Formula & Symmetry & System & observed & Method & Remark & Result \\
\hline
A15 V3Ir & Pm-3n & - & - & LAK & - & density of states within about 0.2 eV of the Fermi energy 0.446 states/eV per atom \\
Cr2HF & P-4m2, No. 115 & - & - & PBE & not the ground state & theoretical density 4.803 g/cm3; average nearest-neighbor distance ⟨dNN⟩ 1.843 angstrom; lattice parameter along the a axis 2.856 angstrom; c-axis lattice parameter 5.256 angstrom; mean distance d_avg of the 2 nearest atoms from the Cr site 1.730 angstrom \\
rock-salt GeC & Fm-3m & - & - & PBEsol & - & density of states within about 0.2 eV of the Fermi energy 0.415 states/eV per atom; average Fermi velocity 6.959 10⁵ m/s; Voigt–Reuss–Hill shear modulus 119.7 GPa; aggregate Young's modulus Y (VRH) 295.8 GPa; elastic tensor component C11 318.1 GPa; elastic tensor component C12 121.2 GPa \\
SnSi2Ge3 & Cc, No. 9 & - & - & PET-MAD-S 1.6 (machine-learned potential) & - & K0 68 GPa \\
InSc5N6 & Cmmm, No. 65 & +2% isotropic strain within the (100) plane & - & PBE & - & direction-averaged hole mass mh (harmonic mean) 0.350 mₑ; E_strain 10.20 meV per atom; mean in-plane stress (negative in compression) 6.783 GPa \\
niobium iron antimonide half-Heusler & - & - & - & PET-OMat-S (machine-learned potential) & - & volume per atom 18 Å3/atom \\
CoMgO2 & Pmmm, No. 47 & +2% isotropic strain within the (100) plane & - & LDA & - & volume per atom 9 Å3/atom \\
CuIn5Se8 & F-43m & - & - & PBEsol & - & ΔHf -0.5 eV per atom \\
LaOCl & P4/nmm & - & volume = 19.46 Å³/atom (diffraction) & PBE & - & volume per atom 20 Å3/atom \\
Mg3Al4 & C2/m & +2% biaxial strain in the (001) plane & - & rev-vdW-DF2 & doubtful: it includes the strain energy of another functional's geometry & E_strain -0.890 meV per atom \\
ordered Sn0.125Ge0.125Si0.75 & P-42m, No. 111 & P = 6 GPa & - & PBEsol & - & volume per atom 21 Å3/atom \\
γ-titanium monohydride & P42/mmc, No. 131 & +2.4% (001) biaxial strain, out-of-plane dimension fixed & - & PBEsol & - & lowest optical-branch frequency at the BZ center (negative for an imaginary mode) 187.7 cm^-1 \\
ordered Ga1.5Al0.5O3 & Cm, No. 8 & ε_[010] = -2%, uniaxial & Ga1.5Al0.5O3 (alloy, monoclinic beta, C2/m): band gap = 5.15 eV (film, XPS energy loss onset) & HSE06@PBE & - & calculated VBM–CBM gap 4.6 eV \\
Nb3Hf2N5 & R-3m, No. 166 & - & - & PBEsol & without LO-TO splitting & maximum zone-center phonon frequency (no LO-TO splitting) 563 cm^-1 \\
W2Re2Se7Te & P3m1 & - & - & PBE+D3(BJ) & - & net magnetization 0.1 μ_B/atom \\
PbZnSe2 & R3m & at 4.5 GPa & - & PBEsol & doubtful: the gap is so narrow that the bands may be crossed or inverted & calculated VBM–CBM gap 0.0 eV \\